Calculated properties

Task: estimate the r2SCAN0 result for orthorhombic Li2FeBr4 (space group Cmmm) (remark: doubtful).
Answer: theoretical widest band gap in the vicinity of the Fermi level 4.674 eV

Task: estimate the GW (G₀W₀@r2SCAN) result for orthorhombic CsMg3CdAs3 (space group Pmm2).
Answer: theoretical widest band gap in the vicinity of the Fermi level 1.702 eV and theoretical E_LUMO − E_HOMO 1.702 eV

Q: What does HSE06 give for monoclinic strontium tellurite (SrTeO3) (space group P2_1/c)?
A: The theoretical widest band gap in the vicinity of the Fermi level is 5.101 eV and the theoretical E_LUMO − E_HOMO is 5.101 eV.

Q: What does r2SCAN+D4 give for an atomically thin sheet of chlorothiodithiazyl chloride (N2S3Cl2)?
A: The theoretical widest band gap in the vicinity of the Fermi level is 1.783 eV and the theoretical E_LUMO − E_HOMO is 1.783 eV.

Q: What does HSE06 give for Cd substituting for Zn (next to 4 S) in Zn3S2Se (space group I-4m2) (1 in 15)?
A: The theoretical widest band gap in the vicinity of the Fermi level is 2.838 eV and the theoretical E_LUMO − E_HOMO is 2.838 eV.

Q: What does HSE06 give for triclinic Na2H2Ni3P2O10 (space group P-1)?
A: The theoretical widest band gap in the vicinity of the Fermi level is 4.975 eV, the theoretical E_LUMO − E_HOMO is 4.975 eV and the max. atomic spin moment ms is 1.744 μ_B.

Task: estimate the HSE12s result for alpha-copper(II) orthovanadate (space group P-1).
Answer: theoretical widest band gap in the vicinity of the Fermi level 3.879 eV, theoretical E_LUMO − E_HOMO 3.879 eV and max. atomic spin moment ms 0.830 μ_B
Experimentally, Cu3V2O8 (P-1) has a band gap of 2.18 eV (powder, diffuse reflectance).

Task: estimate the HSE06+SOC result for cubic Fr2PdBr6 (space group Fm-3m).
Answer: theoretical widest band gap in the vicinity of the Fermi level 1.674 eV and theoretical E_LUMO − E_HOMO 1.674 eV